First-principles data

Within r2SCAN+rVV10, CaGaAlSe4 (Ama2) is found to have a formation enthalpy of -1.28 eV atom⁻¹. The point defect V_N^0 in strontium hafnium nitride (SrHf2N3) (P-3m1) was studied in r2SCAN meta-GGA, where its vacancy-induced change in total magnetic moment equals 0.00 Bohr magnetons. Within the study of a defect (r2SCAN, against HSE06's band edges), the point defect Ge_As in Be2Ge2As3P (C2) is found to have an E_f(defect) at E_F = (E_V + E_C)/2 for the most favorable chemical potentials of 0.72 eV and a mid-gap defect formation energy minimised over sites and allowed chemical potentials of 0.72 eV. Y2In intermetallic (Pnma) (no spin) was studied in r2SCAN meta-GGA, where its formation enthalpy equals -0.48 eV atom⁻¹. Within r2SCAN meta-GGA, the (001) facet of lanthanum germanide (LaGe) (Pnma) is found to have an E_ad (intact NH3, r2SCAN) of -0.82 eV. lithium hafnium selenide (Li2HfSe3) (C2/m) was studied in r2SCAN+rVV10, where its theoretical density equals 5.89 g/cm³, its energy above the lowest-energy combination of other phases equals -44 meV per atom and its cohesive energy of the solid equals 4.53 eV atom⁻¹. Within r2SCAN meta-GGA, Mn3SiC (R-3m) is found to have a theoretical density of 5.61 g/cm³, an energy above the lowest-energy combination of other phases of 145 meV per atom, a cohesive energy of the solid of 4.48 eV atom⁻¹ and a N(E_F) of 0.73 per eV per atom. Within r2SCAN meta-GGA, Pt2Ga3 intermetallic (P-3m1) is found to have a V/N of 16.4 Å^3/atom. When it is measured, the volume is 15.95 Å³/atom (diffraction).